Computed values

## diopside (CaMgSi2O6) in C2/c
PBEsol results
remark: of the electrons alone, at long wavelengths
refractive index n: 1.75
optical anisotropy Δn: 0.0410
experiment: refractive index = 1.695 (powder, white light), size of the birefringence = 0.029 (diopside, at 589 nm)